Calculated properties

* Ni4Zr3Sb2As2 in Fmm2, #42, neutral As-on-Sb antisite, 33-atom cell: HSE06 computed largest Eg near the Fermi energy 0.776 eV, computed E_LUMO − E_HOMO 0.776 eV
* tetragonal zircon VBiO4 in I4_1/amd, #141: B1WC computed largest Eg near the Fermi energy 3.724 eV, computed E_LUMO − E_HOMO 3.724 eV
* Cs2TeI6 in Fm-3m, #225, neutral vacancy on the I sublattice, 36-atom cell: r2SCAN+D4 computed largest Eg near the Fermi energy 0.640 eV, computed E_LUMO − E_HOMO 0.640 eV; vs experiment: undoped Cs2TeI6 (Fm-3m): optical gap 1.59 eV (approximate, UV-visible diffuse reflectance)
* SnCaS2 in P4/nmm, #129, Pb-on-Sn substitution, 1 in 8: DSH computed largest Eg near the Fermi energy 0.830 eV, computed E_LUMO − E_HOMO 0.830 eV
* chalcopyrite CuBSe2, Mn-on-B substitution, 1 in 10: HSE06 computed largest Eg near the Fermi energy 2.084 eV, computed E_LUMO − E_HOMO 0.000 eV, total spin magnetic moment of the cell 4 μB, largest local spin magnetic moment μ_spin 4.283 μB
* Al3NP2 in P3m1, #156: HSE06 computed largest Eg near the Fermi energy 0.966 eV, computed E_LUMO − E_HOMO 0.966 eV
* tetragonal SrTiO3 in I4/mcm: BLYP computed largest Eg near the Fermi energy 1.932 eV, computed E_LUMO − E_HOMO 1.932 eV; vs experiment: band gap 3.26 eV (perovskite, single crystal, 3 K, optical absorption)
* ordered Mg0.5Zn0.5S0.75Se0.25 in R3m, #160, Li-on-Zn substitution (next to 4 S), 1 in 8: HISS (remark: doubtful: the run may have ended in a false, metastable or unconverged electronic or spin state) computed largest Eg near the Fermi energy 3.729 eV, total spin magnetic moment of the cell 0.000 μB, largest local spin magnetic moment μ_spin 0.085 μB
* BaZrO3 in I4/mcm, Br substituting for O (6-fold site), 1 in 24: TASK computed largest Eg near the Fermi energy 4.208 eV, computed E_LUMO − E_HOMO 0.000 eV; vs experiment: undoped BaZrO3 (perovskite, Pm-3m): band gap 5.0 eV (powder, optical spectroscopy)
* Tl5Nb2S4Br9 in C2/m, #12, Cd-on-Tl substitution (6-fold site), 1 in 10: r2SCAN computed largest Eg near the Fermi energy 1.809 eV, computed E_LUMO − E_HOMO 0.000 eV
* HfGa2Cd3O8 in Cm, #8, neutral vacancy on the O sublattice (site 2 of 8), 28-atom cell: GW (G₀W₀@r2SCAN) (remark: doubtful) computed largest Eg near the Fermi energy 1.177 eV
* ordered Ga0.5Al0.5P0.5Sb0.5 in Pm, #6, Se-on-P substitution (site 1 of 2), 1 in 8: HSE06 computed largest Eg near the Fermi energy 0.932 eV, computed E_LUMO − E_HOMO 0.000 eV
* MgCsH3 in R-3m, #166: DD-r2SCANH computed largest Eg near the Fermi energy 4.894 eV, computed E_LUMO − E_HOMO 4.894 eV
* AlGa2P3 in P3m1, #156, In-on-Al substitution (site 1 of 2), 1 in 8: HSE06@PBE computed largest Eg near the Fermi energy 2.201 eV, computed E_LUMO − E_HOMO 2.201 eV
* SnTl2SrCl6 in R3, #146, neutral vacancy on the Tl sublattice (site 2 of 2), 30-atom cell: DD-RSH-CAM computed largest Eg near the Fermi energy 2.544 eV, computed E_LUMO − E_HOMO 2.152 eV, total spin magnetic moment of the cell 1 μB, largest local spin magnetic moment μ_spin 0.325 μB
* Al2GaIn3N6 in C2, #5, Zn-on-Al substitution, 1 in 8: HSE06 (remark: doubtful: a missing or small moment may come from starting with too little spin, or none) computed largest Eg near the Fermi energy 1.780 eV, computed E_LUMO − E_HOMO 0.000 eV